SCAN gives Fe4HfSrGe4 (space group C2/m, No. 12) a DOS within ~0.2 eV of EF of 0.539 states/eV per atom, a spin polarization near EF of -21.61 % and a highest spin magnetic moment among all atomic sites of 2.431 μ_B. EAM (force field) gives Al9Ag2Cu4 (space group C2/m, No. 12) (-0.75% uniaxial strain parallel to [010]) an average volume per atom of 16 Å3/atom. LDA predicts that Ta2W2S5Te3 (space group P3m1, No. 156) (remark: doubtful: it includes the strain energy of another functional's geometry) has a formation enthalpy of -0.7 eV/atom. PBEsol predicts that Pd3RuGe2Si2 (space group P4mm, No. 99) has a DOS within ~0.2 eV of EF of 0.255 states/eV per atom, a spin polarization near EF of 20.84 % and a highest spin magnetic moment among all atomic sites of 0.450 μ_B. PBEsol gives Cu2InLuTe4 (space group P2/m, No. 10) a formation enthalpy of -0.4 eV/atom. r²SCAN gives Ba2WO5 (space group Pnma) (+1.5% shear strain between [001] and [100]) a computed minimum direct band gap of 3.256 eV. As measured, unstrained Ba2WO5 (Pnma) has a band gap of 3.9 eV (powder, UV-vis diffuse reflectance). vdW-DF-cx gives Ti4IrAu (space group P4/mmm) (remark: doubtful: it includes the strain energy of another functional's geometry) a formation enthalpy of -0.5 eV/atom. HSE06 predicts that Zr6GeP2 (space group P-62m, No. 189) has a DOS within ~0.2 eV of EF of 0.224 states/eV per atom. mTASK predicts that PbMg2O4 (space group C2/m, No. 12) has a me* of 0.36 m_0. r²SCAN gives NbZr2ScC4 (space group Imma, No. 74) a DOS within ~0.4 eV of EF of 0.167 states/eV per atom and an energy relative to the P2/m ordering of 18.59 meV per atom. HSE06+BSE gives antiperovskite Li3SeH an exciton binding energy (lowest direct state) of 0.378 eV, a lowest optically allowed excitonic transition energy of 4.685 eV and a real part of the complex refractive index at 589 nm with excitonic effects of 2.608. LDA predicts that SnPbMgSe3 (space group P3m1, No. 156) has a computed band gap of 0.0 eV. r²SCAN gives C6H12Se2 (space group P-1, No. 2) (remark: doubtful: it includes the strain energy of another functional's geometry) a formation enthalpy of -0.1 eV/atom. r²SCAN gives BaGa2GeO6 (space group R3) (R3 order with 33% unlike pairs) a formation enthalpy of -2.2 eV/atom. mBEEF predicts that Al3InBAs5 (space group R3m, No. 160) (strained +1.5% in shear between [11-20] and [1-100]) (remark: doubtful: the k-mesh, or the interpolation on it, may be too coarse) has an E(ε) − E(0) of 0.566 meV per atom and a shear stress of 0.600 GPa. HSE06 predicts that Lu2YFr3S6 (space group C2/m, No. 12) (under an applied pressure of 2 GPa) has an average volume per atom of 28 Å3/atom. PBEsol+D3(BJ) predicts that Ag3SO4F (space group P-43m) (-2.4% biaxial strain in the (001) plane) has a computed band gap of 0.6 eV. PBEsol predicts that Al4In2P3Sb3 (space group P3m1, No. 156) (ε_biax = -3% in the (0001) plane, all other strains zero) has an E(ε) − E(0) of 22.80 meV per atom and an avg. in-plane stress (+ = tension) of -4.696 GPa. MACE-MPA-0 (machine-learned potential) predicts that Sn2Cd2SiO8 (space group C2/m, No. 12) has a lowest Γ-point phonon frequency excluding acoustic modes (imaginary reported as negative) of -257.2 cm⁻¹. r²SCAN predicts that Zn6PtNiRh4 (space group I4/mmm, No. 139) has an average volume per atom of 13 Å3/atom. PET-OMat-S (machine-learned potential) gives TaPd2Cu (space group I4/mmm) an average volume per atom of 15 Å3/atom. HSE06+D3 gives C4Br4S3 (space group P-1) (-1.5% biaxial strain in the (010) plane) (remark: doubtful) a me* of 1.72 m_0. HSE06 gives GaInAl2N4 (space group C2/m) (+1.5% uniaxial strain along [001]) an average volume per atom of 10 Å3/atom. HSE06 predicts that MoTi3Se6 (space group R-3, No. 148) (same cell size and shape as Zr3MoSe6) (remark: doubtful) has a net magnetic moment μ of 0.0 μB/atom.